First-principles data

We ran HSE on Au4In7Sn (P-43m) (remark: without LO-TO splitting) and found that its highest phonon wavenumber at q = 0 (without LO–TO splitting) is 146 cm^-1. We ran SevenNet-0 (machine-learned potential) on Zr4InN2S (P-6m2) (remark: without LO-TO splitting) and found that its highest phonon wavenumber at q = 0 (without LO–TO splitting) is 407 cm^-1. We ran GGA-PBEsol on ordered Ga0.4Al0.6P (I-4m2) (at 3 GPa) (remark: without LO-TO splitting) and found that its highest phonon wavenumber at q = 0 (without LO–TO splitting) is 482 cm^-1. When Na3Sr3AsSb2 (P-62m) (at 6 GPa) is calculated with vdW-DF2 (remark: without LO-TO splitting), the highest phonon wavenumber at q = 0 (without LO–TO splitting) is 225 cm^-1. We ran GGA-PBEsol on MgO (P4_2/mnm) (remark: without LO-TO splitting) and found that its highest phonon wavenumber at q = 0 (without LO–TO splitting) is 603 cm^-1. As measured, MgO (rocksalt, Fm-3m) has a highest zone-centre phonon of 396.5 cm⁻¹ (single crystal, 295 K, infrared reflectance). We ran r²SCAN on AlBN2 (R3m) (at 1.5 GPa) (remark: without LO-TO splitting) and found that its highest phonon wavenumber at q = 0 (without LO–TO splitting) is 1030 cm^-1. When Cs2N2Se (R-3m) is calculated with LDA (remark: without LO-TO splitting), the highest phonon wavenumber at q = 0 (without LO–TO splitting) is 2260 cm^-1. When FrLi3S2 (P-3m1) is calculated with GGA-PBEsol (remark: without LO-TO splitting), the highest phonon wavenumber at q = 0 (without LO–TO splitting) is 661 cm^-1. We ran GGA-PBEsol on Au2Ga2GdSr (P-3m1) (remark: without LO-TO splitting) and found that its highest phonon wavenumber at q = 0 (without LO–TO splitting) is 179 cm^-1. When O6PbSnTi2 (P4mm) is calculated with MACE-MPA-0+D3(BJ) (machine-learned potential) (remark: without LO-TO splitting), the highest phonon wavenumber at q = 0 (without LO–TO splitting) is 894 cm^-1. When AgCoRu (I4mm) is calculated with r²SCAN (remark: without LO-TO splitting), the highest phonon wavenumber at q = 0 (without LO–TO splitting) is 228 cm^-1. When GaO8PV2 (C2/m) (keeping the AlGaV2O8 lattice) is calculated with GGA-PBEsol (remark: without LO-TO splitting), the highest phonon wavenumber at q = 0 (without LO–TO splitting) is 853 cm^-1.